First-principles data

Experimentally, LaMnSi (P4/nmm) has an ordered moment of 3.27 μB (powder, for Mn, 1.4 K, neutron diffraction). r²SCAN predicts that LaMnSi (lanthanum manganese silicide) (P4/nmm, #129) has a largest atomic moment of 3.65 μB and a lead of parallel spins over the best other order of -145 meV per magnetic atom.

r2SCAN+rVV10 gives Fe4CoNiPd2Al8 (P3m1) (remark: the magnetic order is undecided) a largest atomic moment of 2.73 μB, a magnetisation of 0.54 T, a size of the spin polarisation at Fermi level of 27 % and a lead of parallel spins over the best other order of 2 meV per magnetic atom.

r2SCAN+rVV10 predicts that FeTiAsSe2 (C2/m, #12) has a largest atomic moment of 2.77 μB, a magnetisation of 0.00 T, a size of the spin polarisation at Fermi level of 0.00 % and a lead of parallel spins over the best other order of -15 meV per magnetic atom.

r²SCAN predicts that Cr4Ga17Ge4 (I4/m) has a largest atomic moment of 2.37 μB, a magnetisation of 0.00 T, a size of the spin polarisation at Fermi level of 0.00 % and a lead of parallel spins over the best other order of -137.8 meV per magnetic atom.

r2SCAN+U+rVV10 gives CrSn2O6 (chromium tin oxide) (P21/c, #14) (remark: the magnetic order is undecided) a largest atomic moment of 1.82 μB, a magnetisation of 0.23 T and a lead of parallel spins over the best other order of 0.0 meV per magnetic atom.

r2SCAN+U predicts that BiFeO4 (I41md) has a largest atomic moment of 3.99 μB, a magnetisation of 0.00 T and a lead of parallel spins over the best other order of -104 meV per magnetic atom.

r²SCAN predicts that CaIrO4 (Pbcn) has a largest atomic moment of 0.93 μB, a magnetisation of 0.00 T and a lead of parallel spins over the best other order of -114 meV per magnetic atom.

r2SCAN+rVV10 predicts that Ag2BiGeO5 (P-1, #2) has a largest atomic moment of 0.41 μB, a magnetisation of 0.00 T and a lead of parallel spins over the best other order of -8 meV per magnetic atom.

HSE predicts that Ni6CoMn8O23F (P1, #1) has a largest atomic moment of 2.55 μB, a magnetisation of 0.19 T and a lead of parallel spins over the best other order of -55 meV per magnetic atom.

r²SCAN predicts that TaCr2AlC2 (tantalum chromium aluminum carbide) (P63/mmc, #194) has a largest atomic moment of 1.83 μB, a magnetisation of 0.64 T, a size of the spin polarisation at Fermi level of 10 % and a lead of parallel spins over the best other order of 14 meV per magnetic atom.

r²SCAN predicts that MoCoPt2 (Pmma) (remark: the magnetic order is undecided) has a largest atomic moment of 2.24 μB, a magnetisation of 0.49 T, a size of the spin polarisation at Fermi level of 17 % and a lead of parallel spins over the best other order of 3 meV per magnetic atom.

r²SCAN gives Sr6TiRu3VO18 (R3, #146) a largest atomic moment of 1.44 μB, a magnetisation of 0.00 T and a lead of parallel spins over the best other order of -59.8 meV per magnetic atom.

r²SCAN predicts that InRhVO6 (indium rhodium vanadium oxide) (P-1, #2) (remark: the magnetic order is undecided) has a largest atomic moment of 0.47 μB, a magnetisation of 0.00 T and a lead of parallel spins over the best other order of 0.0 meV per magnetic atom.

r2SCAN+rVV10 gives CrNbRuSe6 (chromium niobium ruthenium selenide) (Pc, #7) (remark: the magnetic order is undecided) a largest atomic moment of 2.78 μB, a magnetisation of 0.00 T, a size of the spin polarisation at Fermi level of 0.00 % and a lead of parallel spins over the best other order of -2 meV per magnetic atom.

r²SCAN predicts that Fe4Ge3 (P-3m1) (remark: the magnetic order is undecided) has a largest atomic moment of 2.42 μB, a magnetisation of 0.53 T, a size of the spin polarisation at Fermi level of 5 % and a lead of parallel spins over the best other order of -12 meV per magnetic atom.

r2SCAN+U+rVV10 gives Co6O7 (cobalt oxide) (C2/m, #12) a largest atomic moment of 2.65 μB, a magnetisation of 0.00 T and a lead of parallel spins over the best other order of -132 meV per magnetic atom.

r²SCAN predicts that NaSrOsTcO6 (R3) has a largest atomic moment of 1.38 μB and a magnetisation of 0.00 T.

r²SCAN predicts that YbNbSiO5 (P-1, #2) (remark: the magnetic order is undecided) has a largest atomic moment of 0.61 μB, a magnetisation of 0.00 T, a size of the spin polarisation at Fermi level of 0.00 % and a lead of parallel spins over the best other order of -0.3 meV per magnetic atom.

r2SCAN+U predicts that CuGa2O4 (Pmma) has a largest atomic moment of 0.69 μB, a magnetisation of 0.00 T and a lead of parallel spins over the best other order of -27 meV per magnetic atom.

r²SCAN gives FeCo4Ge (iron cobalt germanide) (C2/m, #12) a largest atomic moment of 3.02 μB, a magnetisation of 1.63 T, a size of the spin polarisation at Fermi level of 60 % and a lead of parallel spins over the best other order of 48 meV per magnetic atom.

r2SCAN+U gives BaNiTiO4 (P-1) a largest atomic moment of 1.65 μB, a magnetisation of 0.00 T and a lead of parallel spins over the best other order of -69 meV per magnetic atom.

r²SCAN gives La2HfO4 (lanthanum hafnium oxide) (R3m, #160) (remark: the magnetic order is undecided) a largest atomic moment of 0.22 μB and a magnetisation of 0.06 T.

r2SCAN+rVV10 predicts that La3MoS6 (lanthanum molybdenum sulfide) (Pmc21, #26) has a largest atomic moment of 1.33 μB and a magnetisation of 0.00 T.

r²SCAN gives MnMo2O7 (manganese molybdenum oxide) (C2/c, #15) a largest atomic moment of 4.02 μB, a magnetisation of 0.00 T and a lead of parallel spins over the best other order of -25 meV per magnetic atom.

r²SCAN gives FeMo2O4 (iron molybdenum oxide) (Ima2, #46) a largest atomic moment of 3.22 μB, a magnetisation of 0.00 T and a lead of parallel spins over the best other order of -482 meV per magnetic atom.

r²SCAN predicts that Co2Pd5AlS2 (cobalt palladium aluminum sulfide) (I4/mmm, #139) has a largest atomic moment of 1.39 μB, a magnetisation of 0.26 T, a size of the spin polarisation at Fermi level of 18 % and a lead of parallel spins over the best other order of 11 meV per magnetic atom.

r2SCAN+rVV10 predicts that CrSeS (C2/m) has a largest atomic moment of 2.43 μB, a magnetisation of 0.44 T, a size of the spin polarisation at Fermi level of 58 % and a lead of parallel spins over the best other order of 16 meV per magnetic atom.

r²SCAN gives Ti4Fe3Ir2Sb3 (titanium iron iridium antimonide) (R3m, #160) (remark: the magnetic order is undecided) a largest atomic moment of 2.15 μB, a magnetisation of 0.19 T and a size of the spin polarisation at Fermi level of 20 %.

r2SCAN+U gives SrLaFe3O7 (strontium lanthanum iron oxide) (Cmm2, #35) a largest atomic moment of 3.73 μB, a magnetisation of 0.00 T and a lead of parallel spins over the best other order of -169 meV per magnetic atom.

r2SCAN+U predicts that AgFe2F8 (Pmna) has a largest atomic moment of 4.03 μB, a magnetisation of 0.00 T and a lead of parallel spins over the best other order of -98 meV per magnetic atom.

r²SCAN gives Hf5MnSb3 (P63/mcm) a largest atomic moment of 2.65 μB, a magnetisation of 0.11 T, a size of the spin polarisation at Fermi level of 14 % and a lead of parallel spins over the best other order of 32 meV per magnetic atom.

r2SCAN+U gives Fe3In2GaO9 (P63/mcm) a largest atomic moment of 3.80 μB, a magnetisation of 0.00 T and a lead of parallel spins over the best other order of -218 meV per magnetic atom.